Computed values

MnRh2Ga in Fm-3m was studied in N12-SX, where its computed band gap equals 0.00 eV. Co4FeZr in F-43m was studied in HISS, where its density of states within about 0.2 eV of the Fermi level equals 0.262 states/eV per atom, its spin polarisation near the Fermi level equals 24.48 % and its largest spin moment on one atom equals 3.324 μB. Rh2Cu3Pt3 in C222 was studied in PET-OMAD-S (machine-learned potential), where its formation energy equals -0.03 eV/atom. Within GGA-PBEsol, CuAg7 in Fmmm is found to have a bulk modulus of 123 GPa. Within rSCAN, ZnCd2S2Se in I4mm (remark: doubtful: it includes the strain energy of another functional's geometry) is found to have a formation energy of -0.62 eV/atom. Nb8Si in I4/mmm was studied in GGA-PBEsol, where its volume equals 17.0 Å³/atom. Within PET-OMAD-S (machine-learned potential), Al4Ni2PtW in R3m (+2.25% uniaxial strain along [11-20]) is found to have a volume of 13.3 Å³/atom. MoAl5 in R-3c was studied in HSE, where its density of states within about 0.4 eV of the Fermi level equals 0.222 states/eV per atom and its energy relative to the P321 structure equals 2.72 meV/atom. Within DFT-LDA, SrAu2GeS2Se2 in P21212 is found to have a computed band gap of 1.12 eV. Within MACE-MPA-0 (machine-learned potential), ordered LuW0.5Mo0.5 in P4mm is found to have a formation energy of 0.11 eV/atom. Within DD-RSH-CAM, PbCaCl4 in C2/m is found to have a computed smallest direct gap of 5.928 eV. Within GGA-PBEsol, InGa3PNSb2 in Pmm2 is found to have a formation energy of 0.04 eV/atom. SbO2IF8 in P21/c was studied in r²SCAN+D3(BJ), where its computed band gap equals 3.42 eV. AgAu5P in P4/mmm was studied in TASK, where its density of states within about 0.2 eV of the Fermi level equals 0.287 states/eV per atom. C3H3IN2O3 in P21/m was studied in HSE12+SOC (remark: doubtful), where its hole mass (harmonic mean over directions) equals 2.016 m_e. Within GGA-PBEsol, Au2Cs3I in C2/m (C2/m order) is found to have a volume of 49.0 Å³/atom. VNbCaO6 in P1 was studied in GGA-PBEsol (remark: doubtful: it relaxed to a cell whose proportions differ from the given one's by over 8%), where its onset of strong absorption (10 per μm) equals 2.807 eV, its reflectance at 589 nm equals 17.52 %, its refractive index at 589 nm equals 2.440, its extinction coefficient at 589 nm equals 0.000, its refractive index at 193 nm equals 1.903 and its extinction coefficient at 193 nm equals 1.238. C9H7P3 in P-1 (+2% biaxial strain in the (001) plane) was studied in HSE06+D3, where its computed band gap equals 1.91 eV. In experiments on unstrained SnSe (orthorhombic, distorted NaCl, Pnma), the hole mass is 0.15 m_e. beta-SnSe (+1.5% biaxial strain in the (001) plane) was studied in AK13, where its hole mass (harmonic mean over directions) equals 0.141 m_e. Pd2S3 in R-3m (at 4.5 GPa) was studied in N12, where its density of states within about 0.2 eV of the Fermi level equals 0.302 states/eV per atom. Within MACE-MPA-0 (machine-learned potential), PbCo2Mg in P4/mmm (on the lattice of MgCo2Sn) is found to have a shear modulus (Hill average) of 67.18 GPa, a Young's modulus (Hill average) of 177.1 GPa, an elastic constant C11 of 261.8 GPa, an elastic constant C12 of 74.88 GPa, an elastic constant C13 of 140.0 GPa and an elastic constant C33 of 229.6 GPa. Within PET-MAD-S 1.6 (machine-learned potential), SnAu4GeSb2 in Imma (Imma order with 62% unlike pairs) (remark: doubtful: it relaxed to a cell whose proportions differ from the given one's by over 8%) is found to have a highest zone-centre vibration of the computed cell of 141.6 cm⁻¹ and an energy relative to the P2/m order of -1.199 meV/atom. In the lab, AuTi (Pmma) shows a = 4.622, b = 2.914, c = 4.897 Å (orthorhombic Pmma, 5 K, neutron powder diffraction, on the paper's own axes). Within GGA-PBEsol, B19 AuTi is found to have a lattice constant a of 4.586 Å, a lattice constant b of 2.889 Å, a lattice constant c of 4.902 Å, a density of 12.52 g/cm³, a mean distance to the nearest neighbour of 2.789 Å and a shortest distance from Ti to its first shell of neighbours of 2.789 Å. Nb5W4 in I4/mmm was studied in BEEF-vdW, where its density of states within about 0.2 eV of the Fermi level equals 0.795 states/eV per atom.